CuSr2O2Br (space group R-3m, No. 166) by r2SCAN+rVV10 → formation enthalpy -2.30 eV per atom
AlB2-type TaB2 by DFT-LDA → formation enthalpy -0.72 eV per atom; vs experiment: formation enthalpy -189 kJ/mol (at 298 K, by fluorine bomb calorimetry)
Ga27SbAs26 (space group F-43m) by r²SCAN → formation enthalpy -0.44 eV per atom
D022 TaNi3 (space group I4/mmm) by r2SCAN+rVV10 → formation enthalpy -0.35 eV per atom
Mg2LaSi2 (space group P4/mmm, No. 123) by r²SCAN → formation enthalpy -0.53 eV per atom
Co2SrGe2 (space group I4/mmm, No. 139) by r2SCAN+rVV10 → formation enthalpy -0.37 eV per atom
ScAuAl (space group P-62c) by r²SCAN → formation enthalpy -0.83 eV per atom
PbCu26 (space group Fm-3m, No. 225) by GGA-PBEsol → formation enthalpy 0.06 eV per atom
AgLu8Na7S16 (space group R-3m, No. 166) by HSE → formation enthalpy -1.94 eV per atom
Zn16PoS15 (space group I-43m) by r²SCAN → formation enthalpy -0.92 eV per atom
ZnIr2Ca2 (space group Immm, No. 71), ISPIN = 1 by r²SCAN → formation enthalpy -0.49 eV per atom
zinc-blende GaAs (space group F-43m) by r²SCAN → formation enthalpy -0.45 eV per atom; vs experiment: formation enthalpy -87.7 kJ/mol, or -0.4545 eV/atom (298 K, tin solution calorimetry)
Ba2CuO2Br (space group R-3m) by r2SCAN+rVV10 → formation enthalpy -2.28 eV per atom
Y2SbSe (space group P4/mmm, No. 123) by r2SCAN+rVV10 → formation enthalpy -1.72 eV per atom
beta-Li3PO4 by r²SCAN → formation enthalpy -2.59 eV per atom; vs experiment: formation enthalpy -2096 kJ/mol (powder, 298.15 K, evaluated thermochemical data)
Zn16S15I (space group I-43m, No. 217), ISPIN = 1 by r²SCAN → formation enthalpy -0.88 eV per atom